First-principles data

r2SCAN predicts that Nb2LiSe4 in P-3m1 has an α²F-weighted log-average phonon energy from r2SCAN of 13.5 meV, a clean-limit London penetration depth (r2SCAN) of 118 nm, a coherence length ξ of the defect-free superconductor calculated with the r2SCAN functional of 23 nm, a superconducting gap variation over the Fermi surface (r2SCAN) of 49 % and a r2SCAN-calculated λ × mean-squared phonon energy of 269 meV². r2SCAN gives TaThLaO6 in P321 a high-frequency dielectric constant ε∞ of 4.30, a frequency of the softest optical mode at the Brillouin-zone center of 45 cm^-1, a maximum zone-center phonon frequency with LO-TO splitting of 748 cm^-1 and a mean infrared-active phonon frequency of 104 cm^-1. r2SCAN gives CoFeRbH6 in P3m1 a mass per unit volume of 2.40 g/cm^3, an E_hull (compound itself excluded from the hull) of 113 meV per atom and an energy of cohesion of 2.71 eV/atom. r2SCAN predicts that Pb6InNa in Fm-3m has a magnetic moment of 0.00 μB per atom. r2SCAN, under hydrostatic pressure gives SrV2O6 in C2/m a bulk modulus under hydrostatic pressure of 14 GPa. r2SCAN gives LiBF4 in I-4 a high-frequency dielectric constant ε∞ of 1.62. HSE06 with spin-orbit coupling predicts that Pa7LiP4S12 in P1 has a theoretical band-gap energy of 1.34 eV. PBEsol, fully quasi-harmonic gives Re2LaSi2 in Imma a direction-averaged CLTE (PBEsol, full QHA, T = 300 K) of 6.3 10⁻⁶/K. HSE06 predicts that CuNa2BN2 in P-3m1 has a magnetic moment of 0.00 μB per atom. linear response in PBEsol gives B2 ScAl in Pm-3m a dimensionless e-ph coupling constant of 0.17. r2SCAN+rVV10 gives Sn3Se2S4 in C2/m a phonon mean-free-path at a normalised accumulated thermal conductivity of 0.5 at room temperature (Peierls–Boltzmann equation, r²SCAN) of 64.7 nm, an average LTC at room temperature excluding isotope scattering, from r2SCAN Boltzmann transport calculations of 8.03 W m-1 K-1, a four-phonon scattering fraction for heat-carrying modes at room temperature from the Boltzmann transport equation with r2SCAN of 5 % and a lattice thermal conductivity along the most conductive direction at room temperature (dispersion-corrected r2SCAN) of 11.1 W m-1 K-1. r2SCAN+rVV10 gives HgNb3Ti in I4mm a cell volume per atom of 18.0 Å3/atom. r2SCAN+rVV10 predicts that HgCsCl3 in I4/mcm has an E_f of -1.50 eV/atom. r2SCAN, for the best-conducting or the mean polarisation gives Zr2SeS2 in Cc (remark: above a zero of ε1 at 2.01 eV that is too damped to count) a lowest plasmon excitation energy (polarization-averaged or polarized along the best-conducting direction) of 20.08 eV. PBEsol gives LiLuRh2 in Fm-3m (wavelength: 633, thickness: 10) an average 700–1350 nm optical absorption per particle volume for a small spherical nanoparticle in water of 2.9 μm² per μm³ and a mean imaginary relative permittivity ε″ due to interband transitions in the 800–2500 nm range of 45.8. r2SCAN+rVV10 predicts that ZnCuCl3 in R-3c has a theoretical band-gap energy of 1.36 eV. r2SCAN+rVV10 predicts that SnPo in R-3m has an E_f of -0.15 eV/atom. r2SCAN gives RbBr3 in P21 a mass per unit volume of 3.60 g/cm^3, an E_hull (compound itself excluded from the hull) of 14 meV per atom and an energy of cohesion of 2.24 eV/atom. r2SCAN+rVV10 gives K4GeSe4 in Pnma a cell volume per atom of 32.3 Å3/atom. anisotropic Eliashberg theory in PBEsol gives PdAu2 in Immm an anisotropic Eliashberg Tc of 0.0 K. rev-vdW-DF2 predicts that SrCu in P63/mmc has an E_f of -0.14 eV/atom. HSE06 predicts that PbCaTeO6 in P312 has a cell volume per atom of 14.0 Å3/atom. PBEsol predicts that Sc2AsTe in P63/mmc has a ρel-ph (T = 300 K, lowest-resistivity direction) of 17.69 micro-ohm cm, a ratio of the resistivity along the least conductive direction to that along the most conductive of 8.48, a resistivity due to phonon scattering at 77 K, calculated with Ziman's formula of 3.18 micro-ohm cm, a temperature coefficient of the phonon-limited resistivity at room temperature of 0.38 % per K, a τ_Drude(300 K) of 17.6 fs and an unscreened plasma energy ħω_p calculated with the PBEsol functional of 3.33 eV. PBE, from the Fermi surface gives GaPdO2 in R-3m an average Drude plasma frequency of 3.65 eV. r2SCAN+rVV10 gives GaBF4 in Pbcn an E_f of -2.63 eV/atom. r2SCAN+rVV10 gives ZrSCl in Pmmn a frequency of the softest optical mode at the Brillouin-zone center of 86 cm^-1 and a maximum zone-center phonon frequency without the nonanalytic correction of 363 cm^-1. r2SCAN predicts that PaPrB4C4 in P4/m has an E_f of -0.42 eV/atom. r2SCAN+rVV10 predicts that α-As2Te3 in C2/m has a theoretical Kane energy at the minimum direct band gap of 2.27 eV and a theoretical optical absorption edge minus bandgap of 0.13 eV. PBE gives ZrBe2Ge2 in I4/mmm a cell volume per atom of 14.6 Å3/atom. r2SCAN gives Li7C3N9 in P-1 a cell volume per atom of 11.2 Å3/atom. r2SCAN predicts that ZnCu14B22O33 in Cm has a cell volume per atom of 10.7 Å3/atom. r2SCAN+rVV10 gives BiTaO4 in C2/c a theoretical band-gap energy of 3.45 eV. Measurements on BiTaO4 (P-1) find a band gap of 3.06 eV (powder, UV-vis diffuse reflectance).